compound & symmetry & case & theory & calculated widest gap near the Fermi level [eV] & calculated gap between filled and empty levels [eV] & experimental value \\
\hline
monoclinic HfTi$_2$SnS$_8$ & P2/m, no. 10 & neutral oxygen interstitial defect ($\mathrm{O_{i}}$), 24-atom cell & PBEsol0 & 1.091 & 1.091 & - \\
Sb6S2Se4Te3 & P1 & neutral Se vacancy (site 1 of 4), 30-atom cell & r2SCAN0 & 1.433 & 1.433 & - \\
tetragonal Zn$_3$Ga$_2$Ge$_3$N$_8$ & P$\bar{4}$, no. 81 & arsenic on the nitrogen site ($\mathrm{As_{N}}$) (next to 1 Ga, 2 Ge and 1 Zn), 1 in 16 & DSH & 2.049 & 2.049 & - \\
Föppl-structure LiO & - & magnesium on the lithium site ($\mathrm{Mg_{Li}}$) (site 2 of 2), 1 in 16 & r2SCAN+D4 & 1.421 & 0.000 & undoped LiO (P63/mmc): optical gap = 3.0 eV (powder, 295 K, UV/Vis diffuse reflectance) \\
tetragonal BaTiO3 & P4mm & - & r2SCAN+rVV10 & 2.245 & 2.245 & band gap = 3.3 eV (n-type) \\
tetragonal Sc$_3$Ga$_3$Al$_2$N$_8$ & P$\bar{4}$, no. 81 & neutral lithium interstitial defect ($\mathrm{Li_{i}}$), 32-atom cell & GGA-PBEsol & 2.720 & 0.000 & - \\
trigonal ZrSn$_2$O$_6$ & P$\bar{3}$1m, no. 162 & neutral interstitial tin ($\mathrm{Sn_{i}}$), 27-atom cell & HSE06 hybrid DFT & 2.010 & 1.333 & - \\
Sb2Se2Te & R-3m & As substituting for Sb, 1 in 14 & r2SCAN+rVV10 & 0.737 & 0.737 & - \\